Computed values

Formula	Space group	Functional	Bulk modulus [GPa]	observed
Hf₂SiC₃	Cm	PET-OMat-S (machine-learned potential)	186	-
Pd	Fm3̄m	GGA-PBEsol	206	bulk modulus 189 GPa (fcc, 293 K, adiabatic)
In4GaAlSb6	P3m1	r2SCAN meta-GGA	46	-
Bi2OSe2	P4/nmm	PET-OMat-S+D3(BJ) (machine-learned potential)	66	-
hP12-WB2	P63/mmc	r2SCAN+rVV10	341	bulk modulus 349 GPa (powder, ultrasonic)
InBP₂	P4̄m2	PET-MAD-S 1.6 (machine-learned potential)	105	-
B5AlSb6	P3m1	GGA-PBEsol	87	-
AuCu3-type YIn₃	-	DFT-LDA	69	-
MgHgTe2	P3m1	GGA-PBE	34	-
Ga₂AlAs₃	Cm	PET-OMAD-S (machine-learned potential)	65	-
ZrGe	Fm3̄m	GGA-PBE	110	-
BaAg₂S₂	P3̄m1	GGA-PBEsol	62	-